DFT results

| formula | symmetry | system | lab value | functional | cell volume per atom [Å³ per atom] |
|---|---|---|---|---|---|
| Rh | Fm-3m | at 5 GPa | Rh (Fm-3m) at ambient pressure: volume = 13.75 Å³/atom (diffraction) | GGA-PBE | 14 |
| WHf2SiO8 | Pm | at 1.5 GPa | - | GGA-PBEsol | 11 |
| ZrCaC4 | P-1 | - | - | GGA-PBEsol | 13 |
| hexagonal Ag2O | - | - | Ag2O (Pn-3m): volume = 17.50 Å³/atom (diffraction) | r²SCAN | 14 |
| VNbC | P3m1 | biaxially strained by +1.5% in the (11-20) plane | - | vdW-DF-cx | 13 |
| 1T-TiSe2 | P-3m1 | - | volume = 21.60 Å³/atom (diffraction) | PBE+D3(BJ) | 21 |
| Ni2Pt2SiGe3 | Pm | biaxially strained by -3% in the (001) plane | - | GGA-PBE | 15 |
| TaCd3 | Pm-3m | - | - | GGA-PBEsol | 19 |
| VN | P63/mmc | - | VN (Fm-3m): volume = 8.79 Å³/atom (diffraction) | GGA-PBEsol | 8 |
| Ta2ScAlO8 | P2 | under 8 GPa | - | PET-OMat-S (machine-learned potential) | 11 |
| Mo2NbTi | Imm2 | - | - | RPBE | 17 |
| Sn3Sb4 | P63/m | - | - | GGA-PBEsol | 28 |
| Cu4O2SeS | P2 | - | - | PET-OMat-S (machine-learned potential) | 15 |
| Hg3S2Se | P3m1 | - | - | Stillinger-Weber (force field) | 26 |
| CuAl | Pm-3m | - | CuAl (C2/m): volume = 14.03 Å³/atom (diffraction) | GGA-PBE | 13 |
| AgInAsCl | P3m1 | +1% biaxial strain in the (0001) plane | - | r2SCAN+rVV10 | 28 |
| LuYSi2O7 | C2 | - | - | GGA-PBEsol | 13 |
| InTlK2 | F-43m | - | - | GGA-PBE | 35 |
| LuN | Fm-3m | - | volume = 13.53 Å³/atom (diffraction) | r²SCAN | 13 |
| IrWO4 | Pmmm | +0.5% uniaxial deformation along [100] | - | GGA-PBE | 11 |
| ZrHfPb2O6 | P4/mmm | - | - | GGA-PBEsol | 14 |
| VTi3O6 | Pm | -1% uniaxial deformation along [010] | - | GGA-PBEsol | 10 |
| ZrTiCo2As2 | P-4m2 | - | - | GGA-PBEsol | 15 |
| WRu3O8 | R-3 | biaxially strained by +0.8% in the (0001) plane | - | PET-OMAD-S (machine-learned potential) | 10 |
| Pb2RbAsBr2 | P-6m2 | - | - | GGA-PBEsol | 32 |
| Sc3C2Cl | P-3m1 | - | - | GGA-PBEsol | 15 |
| Al3Mn6TaAs3 | P-6m2 | - | - | MACE-MPA-0 (machine-learned potential) | 14 |
| A15 Mo3Ge | - | - | - | SevenNet-l3i5 (machine-learned potential) | 15 |
| Sn3HfO8 | Fmm2 | under 3 GPa | - | GGA-PBE | 29 |
| Si7C3 | R3m | - | - | GGA-PBE | 13 |
| Al6FeMo | C2/m | biaxially strained by +2.4% in the (100) plane | - | MACE-MPA-0 (machine-learned potential) | 15 |
| NiCo3Si8 | I4/mmm | - | - | GGA-PBE | 13 |